* rhombohedral ordered HgS0.6Se0.4 in R3m: PBEsol ρ_calc 7.763 g/cm³, average nearest-neighbor distance 2.580 Å, cell parameter a 4.234 Å, c-axis length 51.97 Å, mean bond length between the Hg site and its 4 nearest neighbours 2.596 Å
* NaCl-type gallium nitride: PBE ρ_calc 7.149 g/cm³, average nearest-neighbor distance 2.134 Å, cell parameter a 4.269 Å, minimum pair distance r_min around Ga sites 2.134 Å; vs observed: GaN (P63mc): density = 6.1 g/cm³ (298 K)
* WTaS2Se2 in Pm: r2SCAN+D3(BJ) ρ_calc 8.122 g/cm³, average nearest-neighbor distance 2.461 Å, cell parameter a 5.745 Å, lattice constant b 3.317 Å, c-axis length 12.59 Å, lattice angle β of the conventional cell 90.63 deg
* orthorhombic PdB in Pnma: r2SCAN ρ_calc 9.083 g/cm³, average nearest-neighbor distance 1.976 Å, cell parameter a 6.491 Å, lattice constant b 3.177 Å, c-axis length 4.157 Å, mean bond length between the Pd site and its 7 nearest neighbours 2.450 Å
* rhombohedral nickel trifluoride in R-3c: PBE ρ_calc 4.252 g/cm³, average nearest-neighbor distance 1.888 Å, cell parameter a 4.900 Å, c-axis length 13.04 Å, mean bond length between the Ni site and its 6 nearest neighbours 1.888 Å
* KMnSe2 in C2/c: PBEsol ρ_calc 3.949 g/cm³, average nearest-neighbor distance 2.593 Å, cell parameter a 7.502 Å, lattice constant b 10.88 Å, c-axis length 5.592 Å, lattice angle β of the conventional cell 111.8 deg
* sulvanite-type copper tantalum selenide: PBE ρ_calc 6.044 g/cm³, average nearest-neighbor distance 2.466 Å, cell parameter a 5.738 Å, mean bond length between the Se site and its 4 nearest neighbours 2.473 Å; vs observed: a = 5.654 Å (powder)
* rhombohedral NbLuC2 in R-3m: PBEsol ρ_calc 9.859 g/cm³, average nearest-neighbor distance 2.273 Å, cell parameter a 3.236 Å, mean bond length between the Lu site and its 6 nearest neighbours 2.384 Å
* tetragonal ordered Rb0.5K0.5SbO3 in P4/mmm: PBEsol ρ_calc 5.966 g/cm³, average nearest-neighbor distance 2.170 Å, cell parameter a 5.675 Å, c-axis length 4.011 Å, mean bond length between the Sb site and its 5 nearest neighbours 2.006 Å
* rhombohedral TiSSe in R3m: PBE+D3(BJ) ρ_calc 4.447 g/cm³, average nearest-neighbor distance 2.469 Å, cell parameter a 3.375 Å, c-axis length 18.05 Å, mean bond length between the Ti site and its 6 nearest neighbours 2.496 Å
* rhombohedral Ag6SiWO8 in R3: PBE ρ_calc 6.440 g/cm³, average nearest-neighbor distance 1.904 Å, cell parameter a 9.335 Å, c-axis length 10.12 Å, mean bond length between the W site and its 4 nearest neighbours 1.809 Å
* hexagonal ordered AlSe0.5S0.5 in P-6m2, P-6m2 ordering, 0% unlike pairs: r2SCAN+D3(BJ) ρ_calc 2.954 g/cm³, average nearest-neighbor distance 2.373 Å, cell parameter a 3.646 Å, c-axis length 32.22 Å
* cubic GaCe3Br3 in Pm-3m: PBE ρ_calc 5.537 g/cm³, average nearest-neighbor distance 3.013 Å, cell parameter a 6.026 Å, mean bond length between the Ce site and its 6 nearest neighbours 3.013 Å; vs observed: a = 6.004 Å (293 K, diffraction)
* Ta4AlGeC2 in P-6m2: LDA ρ_calc 12.79 g/cm³, average nearest-neighbor distance 2.306 Å, cell parameter a 3.118 Å, c-axis length 13.07 Å, mean bond length between the Ta site and its 3 nearest neighbours 2.159 Å
* rhombohedral ZnSnO2 in R3m: PBE ρ_calc 5.518 g/cm³, average nearest-neighbor distance 2.093 Å, cell parameter a 3.342 Å, c-axis length 20.17 Å, mean bond length between the Sn site and its 4 nearest neighbours 2.430 Å
* rhombohedral ordered Sc0.8Al0.2N in R-3m: r2SCAN ρ_calc 4.248 g/cm³, average nearest-neighbor distance 2.202 Å, cell parameter a 3.132 Å, c-axis length 38.23 Å, mean bond length between the Al site and its 6 nearest neighbours 2.128 Å